DFT results

We ran DFT (r2SCAN) on M'-type dysprosium tantalate (remark: 4f levels left out) and found that its calculated VBM–CBM gap is 4.6 eV.

When monoclinic LiNaAs2S4 (space group Pc, No. 7) is calculated with hybrid DFT (HSE06), the calculated VBM–CBM gap is 2.0 eV.

When tetragonal Au2PdCl4 (space group I4/m, No. 87) is calculated with hybrid DFT (HSE06), the calculated VBM–CBM gap is 1.1 eV.

We ran DFT (r2SCAN) on orthorhombic CdNaAs (space group Pnma, No. 62) and found that its calculated VBM–CBM gap is 0.1 eV.

When rhombohedral Bi2TeSe2 (space group R3m, No. 160) is calculated with HSE06+D3, the calculated VBM–CBM gap is 0.5 eV. Measurements on Bi2TeSe2 (alloy, R-3m) find a band gap of 0.25 eV (ARPES at 10-80 K).

When tetragonal SrLi2GeS4 (space group I-42m, No. 121) is calculated with hybrid DFT (HSE06), the calculated VBM–CBM gap is 3.2 eV. When it is measured, the band gap is 3.75 eV (tetragonal).

We ran r2SCAN+rVV10 on BaAl2TeBr6 (space group P1) and found that its calculated VBM–CBM gap is 4.0 eV.

We ran DFT (r2SCAN) on Li2MgGeSe4 (space group I-4) and found that its calculated VBM–CBM gap is 2.5 eV.

We ran DFT (r2SCAN) on NaSrAs (space group P-62m) and found that its calculated VBM–CBM gap is 1.5 eV.

When InAlSe3 (space group Cmc21) is calculated with DD-RSH-CAM with spin-orbit coupling, the calculated VBM–CBM gap is 2.4 eV.

When monoclinic RbCl5 (space group Cm, No. 8) is calculated with hybrid DFT (HSE06), the calculated VBM–CBM gap is 3.6 eV.

When orthorhombic silicon disulfide (space group Ibam, No. 72) is calculated with hybrid DFT (HSE06), the calculated VBM–CBM gap is 4.0 eV.

We ran DD-r2SCANH with spin-orbit coupling on O3-RhNaO2 (space group R-3m, No. 166) and found that its calculated VBM–CBM gap is 3.5 eV. As measured, RhNaO2 (R-3m) has a band gap of 1.8 eV (298 K, UV-vis diffuse reflectance).

When trigonal VSnCsO4 (space group P3m1, No. 156) is calculated with hybrid DFT (HSE06), the calculated VBM–CBM gap is 4.1 eV.

We ran hybrid DFT (HSE06) on Hg2Si2O5 (space group C2) and found that its calculated VBM–CBM gap is 4.6 eV.

We ran DFT (r2SCAN) on rhombohedral Mo6AgS8 (space group R-3, No. 148) and found that its calculated VBM–CBM gap is 0.0 eV. As measured, Mo6AgS8 (R-3) has a band gap of 0 eV (Chevrel, a metal, no gap).

We ran DFT (r2SCAN) on monoclinic NaTe2O6 (space group C2/m, No. 12) and found that its calculated VBM–CBM gap is 1.1 eV.

We ran GW (G₀W₀@r2SCAN) on orthorhombic antimony selenoiodide (SbSeI) (space group Pnma, No. 62) and found that its calculated VBM–CBM gap is 2.2 eV. When it is measured, the optical gap is 1.66 eV (single crystal, 300 K, optical transmission).

We ran hybrid DFT (HSE06) on orthorhombic Ca3PN (space group Pnma, No. 62) and found that its calculated VBM–CBM gap is 2.1 eV.

When calcite-type indium borate is calculated with hybrid DFT (HSE06), the calculated VBM–CBM gap is 4.7 eV. Experimentally, it has a band gap of 5.3 eV (calcite type, powder).

We ran DFT (r2SCAN) on NaNbMoO6 (space group Pc) and found that its calculated VBM–CBM gap is 2.6 eV.

When cubic lead chloride (PbCl2) (space group Fm-3m, No. 225) is calculated with hybrid DFT (HSE06), the calculated VBM–CBM gap is 4.4 eV. Experiment gives PbCl2 (Pnma) a band gap of 4.86 eV (probably a direct gap, at an unstated temperature, from optical spectra, on microcrystals embedded in NaCl).

When rhombohedral BiAgLi2Se3 (space group R3m, No. 160) is calculated with G0W0 with spin-orbit coupling, the calculated VBM–CBM gap is 0.7 eV.

When monoclinic SnLi (space group P2/m, No. 10) is calculated with r2SCAN+rVV10, the calculated VBM–CBM gap is 0.0 eV. Measurements on it find a band gap of 0 eV (metallic, no gap).